We ran r2SCAN on Hf5BN4 in I4/m and found that its Fermi-surface variation of the superconducting energy gap Δ calculated with r2SCAN is 48 %, its ξ_0 (clean limit, r2SCAN) is 374 nm, its r2SCAN London penetration depth λ_L in the clean limit is 39 nm, its r2SCAN-calculated λ × mean-squared phonon energy is 949 meV², its logarithmic average phonon frequency ω_log in r2SCAN is 29.2 meV and its defect-free depairing current density j_dp is 17.7 MA/cm².
We ran r2SCAN on AgCd2AlTe4 in I-42m and found that its formation enthalpy is -0.50 eV atom⁻¹.
When the (10-11) surface of Li3ScIn4 in R-3m is calculated with r2SCAN, the E_vac − E_F is 3.72 eV.
We ran DD-r2SCANH with spin-orbit coupling on LaIn3S6 in P21/m and found that its calculated band-gap energy is 2.30 eV.
We ran r2SCAN on beta-lithium aluminide and found that its G is 41 GPa and its modulus of elasticity in tension is 97 GPa.
We ran r2SCAN on the (11-20) surface of Ca2Co12P7 in P-6 and found that its surface energy σ is 1.89 J/m².
When Bi4SeS2 in R-3m is calculated with Boltzmann equation in r2SCAN+rVV10 (remark: without scattering by electrons; metallic, and in good metals electrons carry most of the heat; the lattice part leaves out scattering by electrons, so may be too high), the κ_L,max/κ_L,min at 300 K (r2SCAN, BTE) is 3.65, the worst-direction phonon thermal conductivity k_ph at 300 K (Boltzmann transport, r2SCAN) is 0.59 W/(m K) and the direction-averaged lattice contribution to the thermal conductivity at 300 K from Boltzmann transport theory at the r2SCAN level is 1.62 W/(m K).
When monoclinic arsenic(III) telluride is calculated with r2SCAN+rVV10, the compression modulus is 26 GPa. In experiments on it, the bulk modulus is 24 GPa (powder, high-pressure X-ray diffraction).
We ran r2SCAN on Ni3Cu4 in I4/mmm and found that its volume is 11.0 Å3/atom.
We ran r2SCAN+U on NiTeO3 (nickel tellurite) in Pnma and found that its D_calc is 6.63 g cm⁻³ and its energy relative to the most stable decomposition products is 44 meV atom⁻¹.
When ordered Sc0.5Ga0.5N in Pmc21 (gap: HSE06, wavelength: 589, thickness: 500) is calculated with r2SCAN, the calculated E_P at the smallest direct gap is 1.69 eV.
When the (121) surface of Ba2YTaO6 in I4/m is calculated with r2SCAN, the surface energy σ is 1.37 J/m².